First-principles data

TiSi2O6 (space group C222, orthorhombic) / PW91 (remark: doubtful: it includes the strain energy of another functional's geometry) / formation energy per atom -2.94 eV per atom
PbCdS2 (lead cadmium sulfide) (space group Cm, monoclinic) / DFT-PBEsol / density 7.058 g cm⁻³ / ⟨dNN⟩ 2.760 Å / a-axis lattice constant 20.75 Å / b 4.001 Å / lattice parameter c 6.917 Å / conventional unit cell angle β 109.4 degrees
AgSi3 (silver silicide) (space group P6_3/mmc, hexagonal) / DFT-PBEsol / atomic volume 15.6 Å^3/atom
ordered Ge1.5Si1.5N4 (space group Pm, monoclinic), (001) in-plane biaxial strain of -1.5% / DFT (r2SCAN) / atomic volume 11.1 Å^3/atom
CdI2-type SnSe2 / HSE06@PBE / calculated minimum direct band gap 1.462 eV [experiment: smallest direct gap = 1.62 eV (optical measurement)]
Ti2CN (space group P4/mmm, tetragonal), +1.5% (100) biaxial strain, out-of-plane dimension fixed / DFT-PBE / ⟨dNN⟩ 2.161 Å / shortest Ti–neighbor distance in the first coordination shell 2.161 Å / longest Ti–neighbour distance in the first coordination sphere 2.176 Å
AlW3 (space group Fm-3m) / PW91 / total DOS at the Fermi energy 0.873 states/eV per atom
Ca2TiNbO6 (calcium titanium niobium oxide) (space group P4/mmm, tetragonal) / DFT-PBE (remark: doubtful: it includes the strain energy of another functional's geometry) / formation energy per atom -3.04 eV per atom
Sn3GeTe3Se (space group R3m, rhombohedral), -3% (0001) biaxial strain, out-of-plane dimension fixed / DFT-PBEsol / energy relative to the unstrained structure 16.92 meV atom⁻¹ / mean biaxial stress (tension positive) -3.182 GPa
In4NPAs2 (space group P-42m, tetragonal), external pressure of 2 GPa / DFT (r2SCAN) (remark: doubtful) / DOS within ~0.2 eV of EF 0.034 states/eV per atom
Cu (space group Fm-3m) / optB88-vdW / bulk modulus B0 138 GPa [experiment: bulk modulus = 140 GPa (293 K, soft)]
Ta2Nb2CN3 (space group I4/mmm), at 7.5 GPa / DFT (r2SCAN) / a-axis lattice constant 4.390 Å / lattice parameter c 8.802 Å / density 11.78 g cm⁻³ / ⟨dNN⟩ 2.178 Å / shortest Ta–neighbor distance in the first coordination shell 2.195 Å / longest Ta–neighbour distance in the first coordination sphere 2.201 Å
rock-salt CdO / PBE+D3 / longitudinal wave velocity of the polycrystalline aggregate 4.826 km s⁻¹ / shear sound speed (polycrystalline) 2.364 km s⁻¹ / Debye characteristic temperature from elastic data 331.9 K [experiment: Debye temperature = 255 K (NaCl type, 298 K, diffraction, X-ray Debye-Waller factors)]
Ca2ZrTiO6 (calcium zirconium titanium oxide) (space group P4mm, tetragonal) / hybrid DFT (HSE06) / calculated band gap 4.62 eV
WReO6 (tungsten rhenium oxide) (space group P4/mmm, tetragonal) / DFT-PBEsol / atomic volume 13.4 Å^3/atom
Ag2I3 (silver iodide) (space group R-3c, rhombohedral), external pressure of 1.5 GPa / rSCAN / DOS within ~0.2 eV of EF 1.011 states/eV per atom